DFT results

Task: estimate the r²SCAN result for TbScFe2Si4 [P21/m].
Answer: E_f -0.59 eV per atom

Q: What does r²SCAN+rVV10 give for Rb4CdW2O6F6 [No. 166]?
A: The STH binding energy is 0.89 eV and the depth of the in-gap state of the self-trapped hole is 2.39 eV.

Task: estimate the r²SCAN result for Zn2AlSiPSe4 [No. 21].
Answer: ρ_calc 4.37 g/cm^3, signed distance to the hull of all other phases (positive above) 21 meV per atom and E_coh per atom 3.47 eV per atom

Q: What does r²SCAN give for LiIr2Ge [No. 225]?
A: The E_f is -0.43 eV per atom.

Task: estimate the r²SCANh result for Ni27MnO28 [C2/m].
Answer: ρ_calc 6.83 g/cm^3 and signed distance to the hull of all other phases (positive above) 1 meV per atom

Task: estimate the r²SCAN result for the (130) surface of AgRh2F7 [Imma] (remark: may be polar).
Answer: surface energy per unit area 0.58 J/m²

Q: What does HSE give for Sr2GdOsO6 [No. 12]?
A: The computed band-gap energy is 2.16 eV.

Task: estimate the HSE result for orthorhombic Ag2SO4 [Fddd].
Answer: mean atomic volume 14.2 Å^3/atom
Experiment gives it a volume of 13.40 Å³/atom (diffraction).

Q: What does GGA-PBEsol give for Ta4W18SbP [No. 99]?
A: The mean atomic volume is 16.1 Å^3/atom.

Q: What does r²SCAN+D4 give for Ge3I4Br2 [No. 12]?
A: The net magnetic moment μ is 0.00 Bohr magnetons per atom.

Q: What does r²SCAN give for Mg2Ni2Al [I4/mmm]?
A: The shear modulus μ is 45 GPa and the Young modulus is 115 GPa.

Task: estimate the r²SCAN result for CaLaGe3 [No. 69].
Answer: bulk modulus 52 GPa